{"compound": "TiSiC₂", "space_group": "P4̄m2, tetragonal", "system": "[100] axis strained uniaxially by +2.4%", "method": "PBEsol", "cell volume per atom [Å³/atom]": 11.8}
{"compound": "wurtzite GaN", "system": "+3% isotropic strain within the (112̄0) plane", "method": "AM05", "cell volume per atom [Å³/atom]": 11.8, "experiment": "unstrained GaN (P63mc): volume 11.52 Å³/atom (diffraction)"}
{"compound": "SnGeSb₂Te₅", "space_group": "R3m, rhombohedral", "method": "rVV10", "cell volume per atom [Å³/atom]": 33.5}
{"compound": "ordered CdS₀.₂₅Se₀.₅Te₀.₂₅", "space_group": "P4̄m2, tetragonal", "method": "PET-MAD-S 1.6 (machine-learned potential)", "cell volume per atom [Å³/atom]": 29.4}
{"compound": "HfZr3Pt2", "space_group": "P4mm", "method": "HISS", "cell volume per atom [Å³/atom]": 19.7}
{"compound": "AuSnSb₂", "space_group": "Cmmm, orthorhombic", "system": "P = 0.5 GPa", "method": "PET-OMat-S (machine-learned potential)", "cell volume per atom [Å³/atom]": 26.4}
{"compound": "ordered Ga₀.₅Al₀.₅N", "space_group": "R3m, rhombohedral", "system": "P = 2 GPa", "method": "PBEsol", "cell volume per atom [Å³/atom]": 10.8}
{"compound": "Sr₃PbSe₄", "space_group": "Pmmm, orthorhombic", "method": "r2SCANh", "cell volume per atom [Å³/atom]": 30.5}
{"compound": "BaLaZn₂Si₂", "space_group": "P3̄m1, trigonal", "system": "+1% isotropic strain within the (0001) plane", "method": "SevenNet-l3i5 (machine-learned potential)", "cell volume per atom [Å³/atom]": 24.9}
{"compound": "YPdP", "space_group": "F-43m", "method": "HSE06", "cell volume per atom [Å³/atom]": 20.0}
{"compound": "Y2Ir3Cu", "space_group": "R-3m", "method": "PBEsol", "cell volume per atom [Å³/atom]": 17.0}
{"compound": "ordered Cd₀.₈Zn₀.₂Se₀.₂Te₀.₈", "space_group": "R3m, rhombohedral", "method": "r2SCANh", "cell volume per atom [Å³/atom]": 32.4}
{"compound": "SnGe₅Se₅Te", "space_group": "P3m1, trigonal", "system": "P = 0.5 GPa", "method": "r2SCAN", "cell volume per atom [Å³/atom]": 24.7}
{"compound": "SnPbTe₂", "space_group": "P4/mmm, tetragonal", "method": "rVV10+SOC", "cell volume per atom [Å³/atom]": 34.8}
{"compound": "Au2AgZn", "space_group": "P4/mmm", "system": "at 9 GPa", "method": "r2SCAN+SOC", "cell volume per atom [Å³/atom]": 15.5}
{"compound": "ZnIn₂SiP₄", "space_group": "I4̄2m, tetragonal", "method": "HSE06", "cell volume per atom [Å³/atom]": 22.3}